Computed values

compound & space group & system & functional & remark & result & experimental value \\
\hline
ZrSnO4 & I-4m2 & - & PBEsol & doubtful: two programs disagree under PBEsol & lattice thermal conductivity along the c axis at 300 K 10.03 W/(m K) & - \\
Sr$_{3}$As$_{2}$ & P$\bar{3}$m1 & - & PBEsol & doubtful & static permittivity 17.7 & - \\
RhAsSe & P213 & +1.5% biaxial strain in the (111) plane, other dimensions held & HSE06 & - & calculated smallest direct gap 1.888 eV & - \\
GaSrN & P4/nmm & -3% [100] uniaxial strain, lateral dimensions fixed & PBEsol & - & lowest optical phonon at the zone centre (negative if imaginary) 69.14 cm⁻¹ & - \\
InVPF$_{6}$ & P3 & - & N12-SX & - & calculated band gap 2.91 eV & - \\
LaYGeMoO8 & I-4 & - & PBEsol & - & volume 12.6 Å³ per atom & - \\
KCN & Pmmn & - & HSE06 & - & volume 23.1 Å³ per atom & - \\
Ca2RhNiZn & Imm2 & - & HISS & - & elastic Debye temperature 305.8 K & - \\
B3N2Sb & P-4m2 & - & PET-MAD-S 1.6 (machine-learned potential) & - & volume 9.7 Å³ per atom & - \\
Zn$_{5}$Cd$_{2}$S$_{5}$Te$_{2}$ & R3m & - & r2SCAN & - & energy of formation -0.76 eV per atom & - \\
CdZnRb$_{2}$OSe$_{2}$ & Cm & - & PBEsol & - & hole mass (harmonic mean over directions) 0.552 m_e; shear modulus (Hill average) 15.94 GPa; Young's modulus (Hill average) 40.22 GPa; highest zone-centre vibration of the computed cell 604.8 cm⁻¹; energy of mixing from Rb2Cd2OSe2 and Rb2Zn2OSe2 in the C2/m structure 7.882 meV/atom; Poisson's ratio (Hill average) 0.261 & - \\
TaZr$_{5}$ & P$\bar{6}$2m & - & OFR2 & - & density of states within about 0.2 eV of the Fermi level 1.290 states/eV per atom & - \\
Cu$_{2}$SiS$_{2}$Te & Imm2 & under an applied pressure of 12 GPa & LDA & - & calculated band gap 0.61 eV & - \\
BiAlSb2S6 & R3m & - & PET-OMAD-S+D3(BJ) (machine-learned potential) & - & lowest optical phonon at the zone centre (negative if imaginary) 29.54 cm⁻¹ & - \\
Al$_{5}$Ta$_{3}$ & Pmmm & - & MACE-MPA-0 (machine-learned potential) & - & bulk modulus 167 GPa & - \\
AlLa$_{2}$Te & P4/mmm & - & PET-OMat-S (machine-learned potential) & - & energy of formation -0.86 eV per atom & - \\
Fe$_{2}$LaSi & C2/m & - & PBEsol & doubtful: it relaxed to a cell whose proportions differ from the given one's by over 8% & net moment 0.60 μB per atom & - \\
PdRbKH$_{2}$ & Cmcm & - & DD-RSH-CAM & - & calculated band gap 2.25 eV & - \\
Pd$_{3}$Ti$_{2}$ & C2/m & - & PBEsol & - & volume 14.9 Å³ per atom & Pd3Ti2 (Cmcm): volume = 15.33 Å³/atom (diffraction) \\
Cu$_{2}$MgCa$_{3}$ & P4/mmm & +0.5% isotropic strain within the (100) plane & r2SCAN & - & lowest optical phonon at the zone centre (negative if imaginary) 69.40 cm⁻¹ & - \\
OsSr$_{2}$O$_{6}$ & P$\bar{3}$ & - & EV93 & - & calculated smallest direct gap 1.243 eV & - \\
CoGa2Se4 & I-42m & +1.5% biaxial strain in the (001) plane, other dimensions held & TASK & - & largest spin moment on one atom 2.500 μB & - \\
ordered Ge$_{0.375}$Si$_{0.625}$ & I$\bar{4}$2m & - & HSE12 & - & calculated smallest direct gap 1.379 eV & - \\
TiAl$_{2}$ZnO$_{6}$ & R3 & - & PBEsol & doubtful & mean electron mass 2.86 electron masses & - \\
YCaSi$_{2}$ & Amm2 & - & TPSS & - & volume 22.4 Å³ per atom & - \\
Cu$_{4}$ZrLi & F$\bar{4}$3m & - & MS-PBEl & - & volume 13.8 Å³ per atom & - \\
ordered Pb$_{2}$BeS$_{1.5}$Se$_{1.5}$ & C2/m & - & r2SCAN & - & hole mass (harmonic mean over directions) 0.395 m_e & - \\
K$_2$ZnSiS$_4$ & I$\bar{4}$ & - & r2SCAN+D3(BJ)-ATM & - & calculated band gap 3.87 eV & - \\
InSc$_{2}$YN$_{4}$ & P4/mmm & - & PBEsol on HSE06 bands + SOC & doubtful & hole mobility at 300 K (in the basal plane) 140.7 cm²/(V s); hole mobility at 300 K (along c) 93.00 cm²/(V s); hole mobility at 300 K (in the strained plane, on average) 140.7 cm²/(V s); hole mobility at 300 K (normal to the strained plane) 93.00 cm²/(V s) & - \\
ThCs$_{2}$I$_{2}$Br$_{4}$ & C2/m & - & LC-ωPBE & doubtful: it includes the strain energy of another functional's geometry & energy of mixing from Cs2ThI6 and Cs2ThBr6 in the P-3m1 structure 1.180 meV/atom & - \\
Au2In & Fd-3m & - & HISS & doubtful & density of states within about 0.2 eV of the Fermi level 0.311 states/eV per atom & - \\
TiLuNO$_{2}$ & I2$_{1}$2$_{1}$2$_{1}$ & - & PBEsol & - & highest zone-centre vibration of the computed cell 868.6 cm⁻¹ & - \\